B2 LaMg [Pm-3m], -1% biaxial strain in the (110) plane; DFT-PBE (remark: without LO-TO splitting); highest phonon wavenumber at q = 0 (without LO–TO splitting) 203 1/cm
chromium(III) nitride [P-6m2, #187]; MACE-MPA-0 (machine-learned potential) (remark: without LO-TO splitting); highest phonon wavenumber at q = 0 (without LO–TO splitting) 406 1/cm; vs observed: CrN (Fm-3m): highest zone-centre phonon 403 cm⁻¹ (film, 300 K, far-infrared ellipsometry)
ZrRuPtSi2 [I-4m2, #119]; DFT-PBE (remark: without LO-TO splitting); highest phonon wavenumber at q = 0 (without LO–TO splitting) 533 1/cm
NiCoAl [F-43m, #216]; EAM (force field) (remark: without LO-TO splitting); highest phonon wavenumber at q = 0 (without LO–TO splitting) 282 1/cm
CuBiTe2 [Pnma]; MACE-MPA-0 (machine-learned potential) (remark: without LO-TO splitting); highest phonon wavenumber at q = 0 (without LO–TO splitting) 153 1/cm
LiBiO2 [P4mm]; vdW-DF2 (remark: without LO-TO splitting); highest phonon wavenumber at q = 0 (without LO–TO splitting) 414 1/cm
SrHfAu8Sb4 [C2/m, #12]; PET-OMAD-S (machine-learned potential) (remark: without LO-TO splitting); highest phonon wavenumber at q = 0 (without LO–TO splitting) 152 1/cm
GaAlP2 [R3m], on the lattice of GaAlAs2; MACE-MPA-0 (machine-learned potential) (remark: without LO-TO splitting); highest phonon wavenumber at q = 0 (without LO–TO splitting) 350 1/cm
ordered In0.5Al0.5Sb [P-4m2, #115], [001], [110] shear strain component = +3%; DFT-PBE (remark: without LO-TO splitting); highest phonon wavenumber at q = 0 (without LO–TO splitting) 303 1/cm
Pb3CdSeTe3 [Pmmm, #47], -1.2% strain applied along the [010] axis; PET-OMat-S (machine-learned potential) (remark: without LO-TO splitting); highest phonon wavenumber at q = 0 (without LO–TO splitting) 119 1/cm
ordered Cd0.5Zn0.5S0.75Se0.25 [P3m1, #156], (0001) plane strained biaxially by +1.5%; DFT-PBEsol (remark: without LO-TO splitting); highest phonon wavenumber at q = 0 (without LO–TO splitting) 327 1/cm
ZrS2 [P-3m1], -1% biaxial strain in the (0001) plane; PBE+D3(BJ) (remark: without LO-TO splitting); highest phonon wavenumber at q = 0 (without LO–TO splitting) 332 1/cm; vs observed: unstrained ZrS2 (1T trigonal (phase I), P-3m1): highest zone-centre phonon 332.7 cm⁻¹ (powder, Raman scattering)
ordered Sc0.5In0.5N [Pmmn, #59]; PET-MAD-S 1.6 (machine-learned potential) (remark: without LO-TO splitting); highest phonon wavenumber at q = 0 (without LO–TO splitting) 594 1/cm
WC-type vanadium(III) nitride, +3% strain applied along the [1-100] axis; GFN1-xTB (tight binding) (remark: without LO-TO splitting); highest phonon wavenumber at q = 0 (without LO–TO splitting) 393 1/cm
ordered KBeAs0.5Sb0.5 [P-6m2, #187]; DFT (LDA) (remark: doubtful; without LO-TO splitting); highest phonon wavenumber at q = 0 (without LO–TO splitting) 633 1/cm
PdCd3 [Pm-3m, #221]; DFT-PBE (remark: without LO-TO splitting); highest phonon wavenumber at q = 0 (without LO–TO splitting) 147 1/cm
indium monophosphide, -1% strain applied along the [111] axis; PBE+D3(BJ) (remark: without LO-TO splitting); highest phonon wavenumber at q = 0 (without LO–TO splitting) 303 1/cm; vs observed: unstrained InP (zinc blende (B3), F-43m): highest zone-centre phonon 306.9 cm⁻¹ (confocal micro-Raman)
TiSi [Cmmm]; DFT (LDA) (remark: without LO-TO splitting); highest phonon wavenumber at q = 0 (without LO–TO splitting) 371 1/cm
ordered Ga0.625Al0.375P0.5As0.5 [Cm, #8]; SevenNet-l3i5+D3(BJ) (machine-learned potential) (remark: without LO-TO splitting); highest phonon wavenumber at q = 0 (without LO–TO splitting) 427 1/cm
AgCu2Al6 [P2/m]; PET-OMAD-S (machine-learned potential) (remark: without LO-TO splitting); highest phonon wavenumber at q = 0 (without LO–TO splitting) 374 1/cm
W2SeTe3, sheet, +3% uniaxial strain in its plane, at right angles to a shortest lattice vector; DFT (r2SCAN) (remark: without LO-TO splitting); highest phonon wavenumber at q = 0 (without LO–TO splitting) 263 1/cm
tritin tetranitride [P31c, #159]; PET-OMat-S (machine-learned potential) (remark: without LO-TO splitting); highest phonon wavenumber at q = 0 (without LO–TO splitting) 740 1/cm
Zn6SeS2Te3 [P31m]; DFT-PBEsol (remark: without LO-TO splitting); highest phonon wavenumber at q = 0 (without LO–TO splitting) 301 1/cm
iridium monosilicide [Pm-3m, #221]; PET-OMat-S (machine-learned potential) (remark: without LO-TO splitting); highest phonon wavenumber at q = 0 (without LO–TO splitting) 158 1/cm
Hf2CSi [R-3m, #166]; DFT-PBE (remark: without LO-TO splitting); highest phonon wavenumber at q = 0 (without LO–TO splitting) 567 1/cm
hexagonal gallium monophosphide, +1.6% strain applied along the [11-20] axis; DFT-PBEsol (remark: without LO-TO splitting); highest phonon wavenumber at q = 0 (without LO–TO splitting) 364 1/cm; vs observed: unstrained GaP (zinc blende, F-43m): highest zone-centre phonon 367.3 cm⁻¹ (300 K, Raman scattering)
ordered ZnS0.5Te0.5 [P-4m2, #115], (110) plane strained biaxially by -1.5%; PET-OMAD-S (machine-learned potential) (remark: without LO-TO splitting); highest phonon wavenumber at q = 0 (without LO–TO splitting) 270 1/cm
InPNi2O6 [R3, #146]; DFT-PBEsol (remark: without LO-TO splitting); highest phonon wavenumber at q = 0 (without LO–TO splitting) 721 1/cm
Co4Ag [C2, #5]; PET-OMat-S (machine-learned potential) (remark: without LO-TO splitting); highest phonon wavenumber at q = 0 (without LO–TO splitting) 275 1/cm
ordered PbZr0.5Ti0.5O3 [Pmm2, #25], +1% biaxial strain in (001), no Poisson relaxation; MACE-MPA-0 (machine-learned potential) (remark: doubtful: it relaxed to a cell whose proportions differ from the given one's by over 8%; without LO-TO splitting); highest phonon wavenumber at q = 0 (without LO–TO splitting) 747 1/cm
BN [F-43m], +2% biaxial strain in the (001) plane, other dimensions held; DFT-PBE (remark: without LO-TO splitting); highest phonon wavenumber at q = 0 (without LO–TO splitting) 988 1/cm; vs observed: unstrained BN (zinc blende, F-43m): highest zone-centre phonon 1055 cm⁻¹ (UV Raman)
dilithium carbonate [C2/m, #12]; DFT-PBEsol (remark: without LO-TO splitting); highest phonon wavenumber at q = 0 (without LO–TO splitting) 1469 1/cm; vs observed: Li2CO3 (C2/c): highest zone-centre phonon 1468 cm⁻¹ (powder, ATR infrared spectroscopy)